Calculated properties

crystal	space group	system	method	remark	result	observed
CS2	Cmce	-	HSE06+D3	-	calculated smallest direct gap 4.279 eV	-
C4H10Se	P1	(010) biaxial strain, ε = +1.5%	rVV10	-	calculated smallest direct gap 3.349 eV	-
Li2SnGeTe4	Cm	-	SCAN+rVV10	-	calculated smallest direct gap 0.828 eV	-
ordered Li4Sn0.5Ge0.5O4	Amm2	-	rMGGAC	-	calculated smallest direct gap 4.314 eV	-
ordered Mg0.5Zn0.5S0.5Se0.5	Pm	(001) biaxial strain, ε = +1.6%	GGA-PBEsol	-	calculated smallest direct gap 1.928 eV	-
ordered YGa0.5Al0.5N2	C2/m	-	WC	-	calculated smallest direct gap 1.603 eV	-
Cd2Ge3O8	C2/m	-	HSE06	-	calculated smallest direct gap 3.679 eV	-
BN	F-43m	(111) biaxial strain, ε = +1%	GW (G0W0 from PBE)	-	calculated smallest direct gap 10.79 eV	BN (hexagonal (layered), P63/mmc): smallest direct gap 6.42 eV (film, 300 K, photocurrent excitation spectroscopy)
HgLi2SiSSe3	Cm	-	r²SCAN	-	calculated smallest direct gap 1.816 eV	-
ordered Mg0.5Hg0.5S	Cm	(001) biaxial strain, ε = -2%	r²SCAN	-	calculated smallest direct gap 1.488 eV	-
ordered SnCdS1.5Se0.5	Pmm2	-	CAM-B3LYP	-	calculated smallest direct gap 3.699 eV; median energy of the optical transitions 7.734 eV	-
C10H24Cu2N4O8	P-1	-	TPSS	not the ground state	calculated smallest direct gap 0.423 eV	-
Al4GeO4	Cmc2_1	-	r2SCAN0	-	calculated smallest direct gap 4.525 eV	-
rhombohedral TaBiBa2O6	-	at 6 GPa	WC	-	calculated smallest direct gap 2.409 eV	TaBiBa2O6 (R-3): band gap 3.2 eV (film, 40 nm, optical absorption)
SnGeIn2O5	P3m1	-	r²SCAN	-	calculated smallest direct gap 0.672 eV	-
InGa4P4Sb	Imm2	+1% biaxial strain in the (001) plane	HSE06	doubtful: the cell may not be fully relaxed	calculated smallest direct gap 0.941 eV	-
ordered Mg0.4Cd0.6Se	I-4m2	-	GGA-PBEsol	-	calculated smallest direct gap 1.197 eV	-
Be2HgSSe2	Cmc21	-	r2SCAN50	-	calculated smallest direct gap 5.432 eV	-
H2Cd2O3	P-3m1	-	HSE06+D3(BJ)	-	calculated smallest direct gap 2.112 eV	-
Ga2SSeTe	Cm	-	LAK	-	calculated smallest direct gap 1.397 eV	-
Mg5Cd2S7	R3m	-	HSE06	-	calculated smallest direct gap 3.182 eV	-
stannite HgCu2SiTe4	I-42m	at 4 GPa	GGA-PBEsol	doubtful: the gap is so narrow that the bands may be crossed or inverted	calculated smallest direct gap 0.208 eV	-
C2H6Mg	P2_1/c	-	r2SCAN+D3(BJ)	-	calculated smallest direct gap 4.117 eV	-
BiAuRb2Cs3Sb	R3m	-	HSE06	-	calculated smallest direct gap 1.478 eV	-